Within r2SCAN+rVV10, BeCoSbS₂ [Pca2₁] is found to have a calculated band gap E_g of 0.99 eV.

Li₃InP₂ [P4₂/nmc] was studied in HSE06, where its calculated band gap E_g equals 1.83 eV. Experimentally, Li3InP2 (I41/acd) has a band gap of 1.99 eV (powder, UV-Vis reflectance).